Simulation summary

Si2As3PO14 (P1, #1), under biaxial strain of +1% in the (001) plane; GGA-PBEsol; volume: 10.6 Å³ per atom
SnPb3O4 (I4mm, #107), under biaxial strain of +2.4% in the (001) plane; rev-vdW-DF2; lattice constant a: 5.763 Å; lattice constant c: 9.653 Å; density: 8.332 g/cm³; mean distance to the nearest neighbour: 2.287 Å; shortest distance from O to its first shell of neighbours: 2.235 Å; longest distance from O to its first shell of neighbours: 2.380 Å
LuTaO4 (lutetium tantalate) (P1, #1); MACE-MPA-0 (machine-learned potential); shear modulus (Hill average): 64.67 GPa; Young's modulus (Hill average): 169.4 GPa; highest zone-centre vibration of the computed cell: 814.4 cm⁻¹; energy relative to the P2/c order: 63.93 meV/atom; Poisson's ratio (Hill average): 0.310; longitudinal speed of sound in a polycrystal: 5.086 km/s
Pb2MgSe3 (P-3m1, #164); PET-MAD-S 1.6 (machine-learned potential); volume: 26.4 Å³ per atom
rhombohedral perovskite BiAlO3; AM05; mean electron effective mass: 0.41 electron masses
NiCu2Zn (P4/mmm, #123); r²SCAN; density of states within about 0.2 eV of the Fermi level: 0.282 states/eV per atom; mean Fermi velocity: 6.408 10⁵ m/s
YSc2In2N5 (P-1, #2); SevenNet-l3i5 (machine-learned potential); formation energy: -0.99 eV per atom
GaB7N8 (Imm2, #44), 1 GPa; rev-vdW-DF2; mean electron effective mass: 0.54 electron masses
ordered PbZr0.5Ti0.5O3 (Amm2, #38); r²SCAN (remark: doubtful); mean electron effective mass: 1.09 electron masses
rock-salt VN (Fm-3m); GGA-PBE; volume: 8.8 Å³ per atom [measured: volume = 8.79 Å³/atom (diffraction)]
NbWSe4, sheet; GGA-PBEsol; work function: 5.39 eV
AuInSn2 (P-3m1, #164); PET-OMat-S (machine-learned potential); bulk modulus: 30 GPa